Calculated properties

1. Mn2 Pb3 Sn1 [No. 42], (001) plane strained biaxially by +1.2%: DFT (PBEsol) lattice parameter a 5.597 Å, lattice parameter b 9.709 Å, length of lattice vector c 9.718 Å, density ρ 10.69 g cm⁻³, avg. NN distance rNN 2.872 Å, min. Mn–1NN distance 2.799 Å
2. Al2 Ga1 P3 [No. 156], uniaxially strained by -1.6% along [0001]: DFT (r2SCAN) lattice parameter a 3.877 Å, length of lattice vector c 9.312 Å, density ρ 2.967 g cm⁻³, avg. NN distance rNN 2.347 Å, min. P–1NN distance 2.344 Å, longest center-to-vertex distance in the P coordination polyhedron 2.365 Å
3. Br1 Eu1 O1 [No. 129], uniaxially strained by +1.6% along [001]: rev-vdW-DF2 lattice parameter a 3.925 Å, length of lattice vector c 7.969 Å, density ρ 6.705 g cm⁻³, avg. NN distance rNN 2.595 Å, min. Eu–1NN distance 2.299 Å, longest center-to-vertex distance in the Eu coordination polyhedron 2.299 Å; vs experiment: unstrained Br1 Eu1 O1 (P4/nmm): a = 3.908, c = 7.973 Å, density 6.67 g/cm³
4. As1 Nb1 [No. 109]: DFT (r2SCAN) lattice parameter a 3.456 Å, length of lattice vector c 11.78 Å, density ρ 7.919 g cm⁻³, avg. NN distance rNN 2.625 Å, min. Nb–1NN distance 2.625 Å, longest center-to-vertex distance in the Nb coordination polyhedron 2.629 Å; vs experiment: a = 3.453, c = 11.672 Å, density 7.93 g/cm³ (tetragonal)
5. Cl1 F1 Na1 [No. 139], (110) plane strained biaxially by -0.8%: hybrid DFT (HSE06) lattice parameter a 3.368 Å, length of lattice vector c 18.68 Å, density ρ 2.427 g cm⁻³, avg. NN distance rNN 2.185 Å, min. Na–1NN distance 2.283 Å, longest center-to-vertex distance in the Na coordination polyhedron 2.400 Å
6. Cd1 Pb2 S5 Sn2 [No. 166], (0001) plane strained biaxially by -0.5%: hybrid DFT (HSE06) lattice parameter a 4.089 Å, length of lattice vector c 50.37 Å, density ρ 6.316 g cm⁻³, avg. NN distance rNN 2.879 Å, min. Sn–1NN distance 2.895 Å, longest center-to-vertex distance in the Sn coordination polyhedron 2.902 Å
7. Sc2Al3SiGe [P-1], +3% biaxial strain in the (001) plane: DFT (r2SCAN) lattice parameter a 5.379 Å, lattice parameter b 7.757 Å, length of lattice vector c 7.571 Å, density ρ 3.570 g cm⁻³, avg. NN distance rNN 2.606 Å, min. Ge–1NN distance 2.424 Å
8. S3 Ti1 [No. 63]: r2SCAN+D3(BJ) lattice parameter a 4.975 Å, lattice parameter b 17.66 Å, length of lattice vector c 3.400 Å, density ρ 3.202 g cm⁻³, avg. NN distance rNN 2.239 Å; vs experiment: S3 Ti1 (P21/m): density 3.25 g/cm³ (x-ray)
9. rutile VO2, parallel spins: DFT (PBEsol) lattice parameter a 4.540 Å, length of lattice vector c 2.806 Å, density ρ 4.762 g cm⁻³, avg. NN distance rNN 1.907 Å; vs experiment: VO2 (rutile, P42/mnm): a = 4.54 Å (X-ray diffraction); VO2 (tetragonal, P42/mnm): density 4.65 g/cm³ (theoretical density)
10. Ge2 Si1 [No. 20]: DFT (r2SCAN) lattice parameter a 8.273 Å, lattice parameter b 8.304 Å, length of lattice vector c 6.959 Å, density ρ 4.817 g cm⁻³, avg. NN distance rNN 2.428 Å
11. Al2 Ga2 N7 Sc3 [No. 160], uniaxially strained by +1.2% along [11-20]: hybrid DFT (HSE06) lattice parameter a 3.040 Å, length of lattice vector c 51.67 Å, density ρ 5.097 g cm⁻³, avg. NN distance rNN 2.113 Å, min. Ga–1NN distance 2.095 Å, longest center-to-vertex distance in the Ga coordination polyhedron 2.162 Å
12. TiHf2NbO8 [Cm]: DFT (r2SCAN) lattice parameter a 10.86 Å, lattice parameter b 3.935 Å, length of lattice vector c 7.877 Å, density ρ 6.616 g cm⁻³, avg. NN distance rNN 2.006 Å, conventional unit-cell parameter β 111.0 °